First-principles data

compound; symmetry; expt.; method; remark; result
TmPt3; Pm-3m; volume 16.48 Å³/atom (diffraction); B3LYP; -; average volume per atom 17.6 Å^3/atom
monoclinic ClKO3; -; -; r²SCAN; -; binding energy per atom relative to free atoms 2.91 eV atom⁻¹
BiMg2O6V; Pnma; -; revPBE+D3; -; calculated E_g 3.29 eV
A15 Nb3Pb; -; formation enthalpy -41.6 kJ/mol, or -0.1078 eV/atom (high-temperature direct synthesis calorimetry); HSEsol; -; formation energy per atom -0.04 eV atom⁻¹
CdP4; P21/c; band gap 0.91 eV; r2SCAN0; -; calculated E_g 1.76 eV
B2 MgAg; Pm-3m; a = 3.305 Å (CsCl type (B2)); r2SCANh; -; cell parameter a 3.304 Å
Ba2CuO6Te; C2/m; -; B3LYP; it relaxed far from the starting structure; formation energy per atom -1.89 eV atom⁻¹
Cu3SbSe3; Pnma; volume 20.70 Å³/atom (diffraction); revPBE+D3; it relaxed far from the starting structure; average volume per atom 18.5 Å^3/atom
rock-salt SnTe; Fm-3m; band gap 0.18 eV (NaCl type, at L); r2SCAN+D3; -; calculated E_g 0.07 eV
delafossite CuInO2; -; highest zone-centre phonon 678 cm⁻¹ (3-layer polytype, powder, Raman); B3LYP; without LO-TO splitting; highest Γ-point phonon frequency 655 cm⁻¹
monoclinic Cu6Sn5; -; -; rVV10; -; "C33 116 GPa; C44 26.3 GPa; C66 32.1 GPa"
Hf2SnC MAX phase; P63/mmc; -; r2SCAN+rVV10; -; "C33 270 GPa; C44 108 GPa; C66 98.9 GPa"